{"formula": "Ge3Pt7Si5V", "sg": "No. 6", "xc": "PBE", "formation energy per atom [eV/atom]": -0.51}
{"formula": "ClNa", "case": "pressure: 2 GPa", "xc": "HSE06@PBE", "calculated minimum direct band gap [eV]": 6.795, "measured": "ClNa (Fm-3m) at ambient pressure: band gap = 8.9 eV"}
{"formula": "Nb2O8VW", "sg": "No. 6", "case": "-3% [100] uniaxial strain", "xc": "PBEsol", "spin polarization around the Fermi energy [%]": 20.36, "maximum local spin moment [Bohr magnetons]": 1.207, "strain energy [meV per atom]": 4.325, "applied uniaxial stress (σ > 0 for tension) [GPa]": -4.103}
{"formula": "ordered Sc0.6In0.4N", "sg": "No. 139", "xc": "PBEsol", "volume per atom [Å3/atom]": 11.7}
{"formula": "Hf2KO6Ti", "sg": "No. 38", "xc": "r2SCAN", "remark": "doubtful", "harmonic mean of the directional hole effective masses [m_0]": 7.637}
{"formula": "Au2CuSn3", "sg": "No. 194", "xc": "TPSS", "remark": "doubtful: it includes the strain energy of another functional's geometry", "formation energy per atom [eV/atom]": -0.14}
{"formula": "delta-NW", "case": "-1% (11-20) biaxial strain", "xc": "CHGNet 0.3.0 (machine-learned potential)", "volume per atom [Å3/atom]": 10.3, "measured": "unstrained NW (P-6m2): volume = 10.23 Å³/atom (diffraction)"}
{"formula": "Sn2PbSi5", "sg": "Cmm2", "xc": "GFN1-xTB (tight binding)", "bulk modulus K [GPa]": 69}
{"formula": "AlGaS3", "sg": "No. 9", "case": "-1.5% (001) biaxial strain", "xc": "r2SCAN", "calculated VBM–CBM gap [eV]": 2.81}
{"formula": "ordered ZrGe0.5Si0.5O4", "sg": "No. 12", "xc": "mBJ", "calculated VBM–CBM gap [eV]": 2.80}
{"formula": "SeTeW", "sg": "No. 187", "case": "keeping the ReSeTe lattice", "xc": "rVV10", "calculated VBM–CBM gap [eV]": 0.65}
{"formula": "Co2MoSi2Ti", "sg": "No. 26", "xc": "PET-OMat-S+D3(BJ) (machine-learned potential)", "volume per atom [Å3/atom]": 12.3}